HSE06+D3(BJ) gives ZrWS₄ (No. 10) a calculated band gap of 0.00 eV.

r²SCAN gives Rh₆PdCu (No. 12) (C2/m chemical order, 50% hetero-pairs) a calculated band gap of 0.00 eV.

LDA gives IrCo₂Ni₂ (No. 12) (remark: doubtful: it includes the strain energy of another functional's geometry) an energy of formation of 0.08 eV per atom.

LDA predicts that VAu (P21/m) has an energy of formation of -0.02 eV per atom.

PET-OMat-S (machine-learned potential) gives Al₄B₃Sb₇ (No. 44) a lowest optical phonon at the zone centre (negative if imaginary) of 42.83 cm⁻¹.

rVV10 predicts that Hf₂NbS₅Te (No. 156) has a volume of 23.0 Å³ per atom.

r²SCAN gives GaVO₄ (No. 30) (remark: doubtful) a mean electron mass of 2.21 electron masses.

r²SCAN predicts that AgAsF₄ (No. 31) has a calculated smallest direct gap of 2.647 eV.

MACE-MPA-0 (machine-learned potential) gives RhPt₅Ag₄ (No. 123) an elastic constant C44 of 57.39 GPa, a Poisson's ratio (Hill average) of 0.346, a longitudinal speed of sound in a polycrystal of 3.802 km/s, a transverse speed of sound in a polycrystal of 1.847 km/s and an elastic Debye temperature of 244.0 K.

HSE gives Sc₂PSb (No. 194) a volume of 21.9 Å³ per atom.

LDA predicts that Rb₂VBr₅ (No. 107) (ε_[001] = -2.4%, uniaxial) has a net moment of 0.25 μB per atom.

PET-OMat-S (machine-learned potential) predicts that Nb₈Re (No. 139) (at 12 GPa) has a volume of 16.9 Å³ per atom.

HSE gives BaAg₂GeSe₂Te₂ (No. 42) a calculated smallest direct gap of 0.951 eV.

LDA gives AgCd₂AlSe₄ (No. 121) a mean electron mass of 0.09 electron masses.

GGA-PBEsol gives hcp Ni (+3% axial strain along [0001] at fixed cross-section) a density of states within about 0.2 eV of the Fermi level of 1.972 states/eV per atom, a mean Fermi velocity of 2.197 10⁵ m/s, a spin polarisation near the Fermi level of -82.70 %, a largest spin moment on one atom of 0.635 μB, an energy relative to the unstrained cell of 10.21 meV/atom and a uniaxial stress, positive in tension of 10.58 GPa. Measurements on unstrained Ni (Fm-3m) find an ordered moment of 0.62 μB (for Ni, neutron scattering).

r²SCAN predicts that CaMgV₄O₁₀ (No. 38) has a net moment of 0.25 μB per atom.

SCAN+rVV10 predicts that PtCuO₄ (No. 109) has a density of states within about 0.4 eV of the Fermi level of 0.688 states/eV per atom, a spin polarisation near the Fermi level of -3.64 % and a largest spin moment on one atom of 0.475 μB.

LDA predicts that PbCO₃ (No. 59) (at 8 GPa) has a volume of 10.6 Å³ per atom. Experiment gives PbCO3 (Pnma) at ambient pressure a volume of 13.50 Å³/atom (diffraction).

MS-B86bl predicts that Zn₂CdO₃ (No. 36) (remark: doubtful: it includes the strain energy of another functional's geometry) has an energy of formation of -1.13 eV per atom.

MACE-MPA-0 (machine-learned potential) gives BeHgSi2As4 (I-4) a volume of 22.1 Å³ per atom.

MS0 gives Sr8RuIrO12 (R-3) a largest spin moment on one atom of 1.859 μB.

r²SCAN gives GaSbO4 (C2/m) a density of 5.680 g/cm³, a mean distance to the nearest neighbour of 1.903 Å, a lattice constant a of 12.42 Å, a lattice constant b of 3.869 Å, a lattice constant c of 6.508 Å and a β of the conventional cell of 107.2 °. In experiments on GaSbO4 (tetragonal, P42/mnm), the density is 6.57 g/cm³.

r²SCAN predicts that NbW (No. 123) has a calculated band gap of 0.00 eV.

HSE gives ZrTiMo₂Si₂ (No. 31) an energy of formation of -0.74 eV per atom.